We ran DFT (r2SCAN) on SrCuBS₄ (space group No. 140) and found that its mean atomic volume is 22.2 Å^3/atom.
When (BF₃)(PF₃) (space group No. 198) is calculated with r²SCAN+rVV10, the mean atomic volume is 15.5 Å^3/atom.
We ran DFT (r2SCAN) on La₄MgAl₂SiO₁₂ (space group No. 148) and found that its mean atomic volume is 11.0 Å^3/atom.
We ran DFT (r2SCAN) on CaCo₂GeO₆ (space group No. 12) and found that its mean atomic volume is 11.3 Å^3/atom.
We ran r²SCAN+rVV10 on RuPtP₆ (space group No. 201) and found that its mean atomic volume is 16.3 Å^3/atom.
When ordered Cu₃VSe₀.₅S₃.₅ (space group No. 160) is calculated with r²SCAN+rVV10, the mean atomic volume is 19.2 Å^3/atom.
We ran r²SCAN+rVV10 on Lu₂SnO (space group No. 129) and found that its mean atomic volume is 20.3 Å^3/atom.
When Cs₈Zn₃BeTi₄O₁₆ (space group No. 1) is calculated with DFT (r2SCAN), the mean atomic volume is 18.3 Å^3/atom.
We ran DFT (r2SCAN) on CoNi₃Be₅ (space group No. 162) and found that its mean atomic volume is 8.6 Å^3/atom.
We ran DFT (r2SCAN) on Pt₄InBiTe₂ (space group No. 187) and found that its mean atomic volume is 21.7 Å^3/atom.
When LaAgO2 (space group R-3m) is calculated with DFT (r2SCAN), the mean atomic volume is 19.4 Å^3/atom.
We ran DFT (r2SCAN) on Ca₂Y₄Zn₃ (space group No. 139) and found that its mean atomic volume is 28.0 Å^3/atom.
When ordered Hg₀.₅Cd₀.₅S (space group No. 115) is calculated with r²SCAN+rVV10, the mean atomic volume is 25.3 Å^3/atom.
When D022 TaAl₃ (space group No. 139) is calculated with DFT (r2SCAN), the mean atomic volume is 15.6 Å^3/atom. When TaAl3 (I4/mmm) is measured, the volume is 15.75 Å³/atom (293 K, diffraction).
When ordered In₁.₂Ga₀.₈Te₅ (space group No. 83) is calculated with r²SCAN+rVV10, the mean atomic volume is 33.2 Å^3/atom.
We ran DFT (r2SCAN) on CaTe (space group No. 194) and found that its mean atomic volume is 32.6 Å^3/atom. When CaTe (Fm-3m) is measured, the volume is 31.93 Å³/atom (diffraction).